Compound & Symmetry & Case & Theory & Remark & Room-temperature resistivity [uOhm cm] & expt. \\
\hline
Ga & Cmce & -1% uniaxial strain along [100] & DFT (PBEsol) & doubtful: the k-mesh, or the interpolation on it, may be too coarse & 12.7 & unstrained Ga (Cmce): resistivity 15.05 μΩ cm (polycrystal, 293 K) \\
copper dialuminide (CuAl$_{2}$) & Fm$\bar{3}$m & fixed AuAl$_{2}$ cell & DFT (r2SCAN) & - & 6.2 & unstrained CuAl2 (θ, body-centred tetragonal, I4/mcm): resistivity 7 μΩ cm (293 K) \\
Cu$_{2}$CoMo & P4mm & - & DFT (PBEsol) & - & 20.7 & - \\
B2 cobalt monoaluminide & - & +2.25% biaxial strain parallel to (111) & DFT (PBEsol) & - & 4.3 & unstrained CoAl (Pm-3m): resistivity 14 μΩ cm (295 K) \\
In$_{2}$Au & Fm$\bar{3}$m & -0.8% biaxial strain parallel to (001) & DFT (r2SCAN) & - & 7.8 & unstrained In2Au (Fm-3m): resistivity 8 μΩ cm (295 K, quoted from Jan et al.) \\
Rh$_{2}$Y & Fd$\bar{3}$m & - & DFT (PBEsol) & - & 25.1 & - \\
LaRuSi3 & I4mm & - & DFT (PBEsol) & - & 23.3 & - \\
gamma-titanium monoaluminide & - & - & DFT (r2SCAN) & - & 17.1 & TiAl (phase not stated): resistivity 48.5 μΩ cm (fused sample) \\